1. orthorhombic HgMg₃S₄ (#65): r2SCAN-L calculated E_gap 0.6 eV
2. monoclinic Ag₂GeS₃ (#9): DFT-PBEsol calculated E_gap 0.3 eV [lab value: Ag2GeS3 (Cmc21): band gap 1.98 eV (optical absorption edge)]
3. Hf3TaC (Pm-3m): HISS calculated E_gap 0.0 eV
4. orthorhombic MoSiTi (#69): DFT-HSE06 calculated E_gap 0.0 eV
5. orthorhombic NiSi (#62), uniaxially strained by +2.25% along [010], zero transverse strain: DFT-HSE06 calculated E_gap 0.0 eV [lab value: unstrained NiSi (Pnma): band gap 0 eV (a metal, no gap)]
6. tetragonal Pb₃SeSnTe₃ (#123): DFT-HSE06 calculated E_gap 0.2 eV
7. monoclinic BaMo₂O₈Sr (#6), biaxially strained by -1.6% in the (100) plane: DFT-PBEsol calculated E_gap 3.9 eV [lab value: BaMo2O8Sr (alloy, I41/a): band gap 4.71 eV (nanostructure, UV-visible absorption)]
8. hexagonal N₄TiW₃ (#187): DFT (LDA) calculated E_gap 0.0 eV
9. Pb4Cd2S3Se3 (C2/m): GW (G0W0@r2SCAN) calculated E_gap 1.0 eV
10. trigonal Br₆GaGeRb (#149), using the RbScGeBr₆ cell parameters: DD-RSH-CAM calculated E_gap 4.2 eV
11. orthorhombic AgAl₂Co₄Cu (#65), biaxially strained by +1.5% in the (001) plane: HISS calculated E_gap 0.0 eV
12. orthorhombic MgPSe (#31): DFT (LDA) calculated E_gap 0.0 eV